ErOBr (R-3m) | DFT (PBE) | volume: 23 Å³/atom
LaSmSb (P4/nmm) | the Hubbard-I limit (on PBEsol, with multiplets scaled to measurement) | height of the empty 4f level above the Fermi level: 0.62 eV | valence of the lanthanide in the Hubbard-I limit: 3
hexagonal Rb2Cr3Mo3S6 (P-6) | r2SCAN+rVV10 | volume: 21 Å³/atom
CrIrO4 (P-421m) | DFT (r2SCAN) | formation energy: -1.6 eV/atom
hexagonal BaIBr (P-62m) | r2SCAN+rVV10 | density: 5.17 g/cm³ | energy above competing phases: 10 meV/atom | cohesive energy: 4.06 eV/atom [measured: BaIBr (Pnma): density 5.2 g/cm³ (single crystal, Eu-doped)]
orthorhombic MoO2(OH)2 (Fmm2) | DFT (r2SCAN) | magnetic moment: 0.0 μB/atom
hexagonal BaPtP (P-6m2) | DFT (r2SCAN) | formation energy: -1.2 eV/atom
tetragonal La2NiN2 (I4/mmm) | DFT (r2SCAN) | density: 7.11 g/cm³ | energy above competing phases: -37 meV/atom | cohesive energy: 5.67 eV/atom | states at Fermi level: 0.18 per eV per atom
Sc6NiRuGa (Immm) | DFT (r2SCAN) | formation energy: -0.5 eV/atom
KNaNbOF5 (P4/nmm) | r2SCAN+rVV10 | volume: 16 Å³/atom [measured: KNaNbOF5 (Pna21): volume 15.75 Å³/atom (153 K, diffraction)]
CsCdI3 (Cmmm) | hybrid DFT (HSE06) | formation energy: -1.1 eV/atom
orthorhombic CsB3O5 (P212121) | r2SCAN+rVV10 | bulk modulus: 33 GPa
hexagonal AlVN2 (P63/mmc) | hybrid DFT (HSE06) | computed least direct gap: 1.83 eV
tetragonal RaWO4 (I41/a) | DD-r2SCANH with spin-orbit coupling | computed band gap: 8.0 eV
Na5InO4 (P-42m) | DFT (r2SCAN) | density: 3.33 g/cm³ | energy above competing phases: 204 meV/atom | cohesive energy: 3.28 eV/atom
orthorhombic La2PtH4O2 (Cmce) | hybrid DFT (HSE06) | computed band gap: 2.1 eV
tetragonal Mg9Ni4Al2O16 (P4/mmm) | r2SCAN+U | magnetic moment: 0.0 μB/atom
hexagonal Mn(OH)Cl (P63mc) | r2SCAN+U | density: 3.22 g/cm³ | energy above competing phases: -37 meV/atom
tetragonal CuHg2InSe4 (I-42m) | DFT (r2SCAN) | magnetic moment: 0.0 μB/atom
tetragonal EuPtCd2Ge (I4mm) | DFT (r2SCAN) | computed band gap: 0.0 eV
tetragonal Li2SrGeS4 (I-42m) | DFT (PBE) | density: 2.94 g/cm³ | energy above competing phases: -27 meV/atom | cohesive energy: 3.86 eV/atom [measured: density 3.027 g/cm³ (tetragonal, X-ray density)]
Zr3Rh5 (Cmcm) | DFT (r2SCAN) | density: 9.95 g/cm³ | energy above competing phases: -31 meV/atom | cohesive energy: 6.40 eV/atom | states at Fermi level: 0.36 per eV per atom
orthorhombic MnOF (Pmmn) | r2SCAN+rVV10 | density: 4.60 g/cm³ | cohesive energy: 4.79 eV/atom | states at Fermi level: 0.278 per eV per atom
CsScH2As2O8 (P21/c) | r2SCAN+rVV10 | density: 3.98 g/cm³ | energy above competing phases: -12 meV/atom | cohesive energy: 4.72 eV/atom